First-principles data

| crystal | symmetry | case | method | remark | maximum zone-center phonon frequency (no LO-TO splitting) [cm⁻¹] | measured |
|---|---|---|---|---|---|---|
| marcasite-type OsP2 | Pnnm, no. 58 | uniaxial [010] strain of -0.8% | PBE | without LO-TO splitting | 530 | - |
| In2GaAlS6 | P-6m2 | - | SevenNet-l3i5 (machine-learned potential) | without LO-TO splitting | 420 | - |
| zincblende CuCl | F-43m, no. 216 | under biaxial strain of +1.5% in the (110) plane, other dimensions fixed | PBEsol | without LO-TO splitting | 171 | unstrained CuCl (F-43m): highest zone-centre phonon = 166 cm⁻¹ (4.2 K, inelastic neutron scattering) |
| PbCd4Se5 | C2/m | - | SevenNet-l3i5 (machine-learned potential) | without LO-TO splitting | 152 | - |
| monoclinic PbCdS2O6 | Pm, no. 6 | - | MACE-MPA-0 (machine-learned potential) | without LO-TO splitting | 897 | - |
| cubic Mg2Pb | Fm-3m, no. 225 | uniaxial [001] strain of -3% | EAM (force field) | without LO-TO splitting | 167 | - |
| TiSi | Cmmm | -3.6% uniaxial strain along [001] | PBEsol | without LO-TO splitting | 386 | - |
| rhombohedral Al2PAs | R3m, no. 160 | - | PET-OMat-S+D3(BJ) (machine-learned potential) | without LO-TO splitting | 425 | - |
| hexagonal Ti4AlN3 | P6_3/mmc, no. 194 | biaxially strained by +2% in the (0001) plane | GFN1-xTB (tight binding) | without LO-TO splitting | 468 | unstrained Ti4AlN3 (P63/mmc): highest zone-centre phonon = 592 cm⁻¹ (300 K, Raman scattering) |
| orthorhombic Ag3Zn3Sn2 | Pmm2, no. 25 | - | PET-OMAD-S (machine-learned potential) | without LO-TO splitting | 188 | - |
| hexagonal SiO2 | P6_422, no. 181 | under biaxial strain of +1.6% in the (0001) plane, other dimensions fixed | PET-MAD-S 1.6 (machine-learned potential) | without LO-TO splitting | 1115 | unstrained SiO2 (P42/mnm): highest zone-centre phonon = 966.2 cm⁻¹ (Raman) |
| tetragonal SnSiGe2 | P-4m2, no. 115 | -3% [100] uniaxial strain, lateral dimensions fixed | PBE | without LO-TO splitting | 366 | - |
| trigonal Ga2AlAs2Sb | P3m1, no. 156 | - | PBEsol | without LO-TO splitting | 331 | - |
| Sr2BN2Br | R-3m | -3% biaxial strain in the (0001) plane, other dimensions held | PBEsol | without LO-TO splitting | 1764 | - |
| Al2SeS | P3m1 | - | PBE+D3(BJ) | without LO-TO splitting | 479 | - |
| orthorhombic Ta2O5 | Cmmm, no. 65 | biaxially strained by +1% in the (100) plane | PBEsol | without LO-TO splitting | 838 | - |